First-principles data

PET-OMAD-S (machine-learned potential) run on GaAlAsSb (space group R3m) finished: V/N = 25.9 Å³/atom
PET-OMat-S (machine-learned potential) run on K3Bi (space group Fm-3m), at 2 GPa finished: V/N = 36.5 Å³/atom [measured: K3Bi (P63/mmc) at ambient pressure: volume = 45.17 Å³/atom (diffraction)]
PBE run on molybdenum tungsten oxide MoWO5 (space group I4mm, tetragonal), at 5 GPa finished: V/N = 17.3 Å³/atom
r2SCAN run on TaV2MoCN3 (space group P3m1), +2.4% biaxial strain in the (0001) plane finished: V/N = 10.0 Å³/atom